First-principles data

DFT (PBEsol) run on β-zirconium monosilicide, (010) slab, 9.9 Å film finished: E_vac − EF = 3.26 eV
mBJ run on monoclinic Hg3Zn3Te4Se2 (Cm) finished: theoretical energy gap = 0.94 eV
PET-OMat-S+D3(BJ) (machine-learned potential) run on orthorhombic diindium pentatelluride (Cmc21), isolated sheet, 2 layers finished: energy of cleavage = 0.37 J m-2
HSE06@PBE run on SrPbBr2I2 (C2/m), sheet, 1 layer finished: E_vac − E_VBM = 7.14 eV
DFT (PBEsol) run on beta-gallium(III) oxide (C2/m), (100) slab, 11.9 Å film finished: E_vac − E_CBM = 4.87 eV; vs expt.: electron affinity 4 eV (single crystal, (100) face, photoemission spectroscopy)
DFT (PBEsol) run on SnGeO4 (Cmmm), neutral O vacancy (next to 2 Ge and 1 Sn), 24-atom cell finished: avg. 1NN radial relaxation around the defect (+ outward, − inward) = -0.171 angstrom, largest displacement magnitude among host-lattice atoms = 0.762 angstrom
PBE+D4 run on wurtzite silicon carbide, (10-10) slab, 10.7 Å film, hydrogen-capped finished: E_vac − E_VBM = 4.97 eV
DFT (PBEsol) run on trigonal ordered Ge0.5SiSn0.5C (P3m1), neutral tin-on-germanium antisite, 24-atom cell finished: density of states within about 0.4 eV of the Fermi energy = 0.180 states/eV per atom
DFT (PBE) run on hexagonal osmium (P63/mmc), (0001) slab, 13.0 Å film finished: E_vac − EF = 5.33 eV; vs expt.: work function 5.6 eV (single crystal, (0001) face, clean surface, photoemission)
AM05 run on monoclinic ordered Cd0.5Zn0.5S0.75Se0.25 (Pm), neutral selenium interstitial, 32-atom cell, from the pure elements (remark: doubtful: it includes the strain energy of another functional's geometry) finished: defect formation energy = 1.48 eV
DFT (PBE) run on orthorhombic IrPdSi2 (Pmn21), (100) slab, 3.5 Å film finished: density of states within about 0.4 eV of the Fermi energy = 0.594 states/eV per atom
DFT (PBEsol) run on rhombohedral ordered Hf0.5Ti0.5C (R-3m) finished: formation enthalpy = -0.93 eV/atom
r2SCAN+rVV10 run on monoclinic LaYNb2O8 (C2), zirconium incorporated on the niobium sublattice (site 2 of 2), 10% Zr finished: total magnetization of the cell = 0.996 μB, largest on-site spin moment = 0.238 μB
DFT (PBE) run on C40 tantalum disilicide (P6422), (0001) slab, 8.7 Å film finished: E_vac − EF = 4.17 eV; vs expt.: TaSi2 (P6222): work function 4.71 eV (298 K)
DFT (PBE) run on CoNiB2 (Amm2), (010) surface, 8.8 Å film finished: average nearest-neighbour interatomic distance = 1.922 angstrom, slab thickness between the outermost nuclei = 7.223 angstrom, minimum atomic pair distance r_min = 1.730 angstrom
r2SCAN+rVV10 run on monoclinic W3S4Se2 (Cm), isolated sheet, 2 layers (remark: doubtful) finished: E_vac − E_CBM = 4.58 eV
r2SCAN+rVV10 run on barium telluride, (110) surface slab, about 10 Å thick finished: theoretical min. direct gap = 2.055 eV
DFT (PBE) run on orthorhombic In3P2Sb (Imm2) finished: formation enthalpy = -0.17 eV/atom
DFT (PBE) run on tetragonal RuCoGa2 (P4/mmm), (110) slab, 8.2 Å film finished: E_vac − EF = 4.78 eV
optB88-vdW run on monoclinic ordered W0.5Mo0.5SSe (Pm), isolated sheet, 2 layers finished: E_vac − E_VBM = 5.36 eV
r2SCAN meta-GGA run on ScIn3C3 (P-6m2), (11-20) surface, 3.8 Å film finished: average nearest-neighbour interatomic distance = 2.194 angstrom, slab thickness between the outermost nuclei = 3.161 angstrom, minimum atomic pair distance r_min = 2.157 angstrom
DFT-LDA run on trigonal Ge5Si2C (P3m1), (11-20) slab, 3.8 Å film finished: E_vac − E_VBM = 4.96 eV
DFT-LDA run on hexagonal ordered In0.5Ga0.5Se (P63mc), isolated sheet, 2 layers (remark: doubtful) finished: E_vac − E_VBM = 5.92 eV
vdW-DF2 run on rhombohedral Fe3Ni2 (R-3m), (0001) slab, 8.1 Å film (remark: doubtful: it includes the strain energy of another functional's geometry) finished: surface energy γ = 1.95 J m-2